formula & space group & system & measured & theory & remark & computed direct gap E$_g$,dir [eV] \\
\hline
antifluorite Li$_2$Te & - & - & - & GW (G0W0 from PBE) & - & 4.616 \\
zinc-blende CdTe & - & ε$_{biax}$ = +2% in the (001) plane & unstrained CdTe (F-43m): band gap = 1.56 eV (bulk) & B3LYP & - & 1.699 \\
cubic BAs & F$\bar{4}$3m & - & smallest direct gap = 4.12 eV (298 K, ellipsometry) & GW (G0W0 from PBE) & - & 4.109 \\
argutite (GeO$_2$) & - & at 12 gigapascals & GeO2 (rutile, P42/mnm) at ambient pressure: optical gap = 5.35 eV (direct-allowed transition) & HSE06@PBE & - & 4.071 \\
zinc-blende GaP & F$\bar{4}$3m & ε$_{biax}$ = +1% in the (001) plane & unstrained GaP (F-43m): smallest direct gap = 2.74 eV (approximate) & PBEsol & - & 1.641 \\
T2-MgAl$_2$C$_2$ & - & at 8 gigapascals & - & PBEsol & - & 2.945 \\
AgTlI$_2$ & I4/mcm & - & - & r2SCAN & - & 1.913 \\
BaAlGeH & P3m1 & +1.6% uniaxial strain along [0001], other dimensions held & - & r2SCAN & - & 1.459 \\
GaAlSb$_2$ & I$\bar{4}$2d & - & - & HSE06@PBE & - & 1.430 \\
BaAlSiH & P3m1 & - & - & HSE06@PBE & - & 1.665 \\
alpha-LiAlO$_2$ & R$\bar{3}$m & [0001]–[1$\bar{1}$00] shear strain: +2.25% & - & HSE06@PBE & - & 8.345 \\
LiBeP & P4/nmm & - & - & rSCAN & - & 1.951 \\
hexagonal Li3P & P63/mmc & +1% biaxial strain in the (0001) plane & - & AM05 & - & 2.052 \\
rock-salt SrTe & Fm-3m & - & smallest direct gap = 3.6 eV (optical spectroscopy) & GW (G0W0 from PBE) & - & 3.669 \\
rock-salt SrO & Fm$\bar{3}$m & - & smallest direct gap = 5.79 eV (NaCl type, single crystal, 2 K, direct gap at X point) & GW (G0W0 from PBE) & - & 5.011 \\
MgZnO$_2$ & P4/mmm & [001]–[100] shear strain: +3% & MgZnO2 (alloy, P63mc): band gap = 4.5 eV (film) & r2SCAN & - & 3.562 \\
B2AsSb & R3m & -1.5% uniaxial strain along [0001] & - & r2SCAN & - & 1.479 \\
cristobalite-type BAsO4 & I-4 & at 5 GPa & - & HSE06+D3(BJ) & - & 6.767 \\
zinc-blende HgSe & - & - & band gap = 0.0 eV (zero-gap material) & PBE0 & doubtful: the k-mesh, or the interpolation on it, may be too coarse & 0.537 \\
ScGaN$_2$ & P$\bar{4}$m2 & - & - & LAK & - & 2.784 \\
CaF2 & Fm-3m & -3% biaxial strain in the (001) plane & unstrained CaF2 (fluorite, Fm-3m): smallest direct gap = 11.7 eV (single crystal, Γ15-Γ1 interband transition, above exciton peak, reflection spectra) & PBE+D3(BJ) & - & 7.575 \\
PbS & Fm-3m & on the lattice of PbSe & unstrained PbS (rocksalt, Fm-3m): smallest direct gap = 0.41 eV (300 K, direct) & GW (G0W0 from PBE) & - & 0.960 \\
ScAl$_2$GaN$_4$ & R$\bar{3}$m & - & - & AM05 & - & 2.164 \\
Sc$_3$AlN$_4$ & I4/mmm & ε$_{biax}$ = +1% in the (001) plane & - & PBE & - & 0.343 \\